Calculations on Cs2ZrF6 (P-3m1) with PBEsol yield a lattice constant a of 6.341 Å, a lattice constant c of 4.976 Å, a density of 4.513 g/cm³, a mean distance to the nearest neighbour of 2.248 Å and a mean distance from Cs to its 12 nearest neighbours of 3.191 Å. Experiment gives it a = 6.41, c = 5.01 Å (diffraction).

Calculations on a (110) film of GaN (about 8 Å thick) with LDA yield a lattice constant a of 3.154 Å, a lattice constant b of 4.461 Å, a mean distance to the nearest neighbour of 1.884 Å and a height between the outermost atoms of 6.354 Å.

Calculations on neutral Vac_Ce in CeZrO2S2 (R3m) (supercell size: 24 atoms) with PBE yield a calculated gap between filled and empty levels of 0.191 eV.

Calculations on AgAsO2(001) (C2) (18.9 Å thin film) with HSE06@PBE yield an ionization energy of 6.08 eV.

With PBE+U, we obtain for ordered Hf0.25Ti0.25Zr0.5SiO4 (C2) (remark: doubtful: it includes the strain energy of another functional's geometry) an energy of mixing from HfZrSi2O8 and TiZrSi2O8 in the I-4 structure of 1.261 meV/atom.

Calculations on a sheet of 2H-WS2 (P63/mmc) (4 layers) with HSE06@PBE yield an ionization energy of 5.36 eV. In experiments on WS2 (R3m), the ionisation energy is 5.74 eV (film, 1 layer).

Calculations on ordered Bi2S1.5Te1.5 (Cm) with LDA yield a mean electron effective mass of 0.31 m_e.

With PBEsol, we obtain for the (100) surface of SrYCoO4 (I4mm) (7.4 Å film) a work function of 3.33 eV.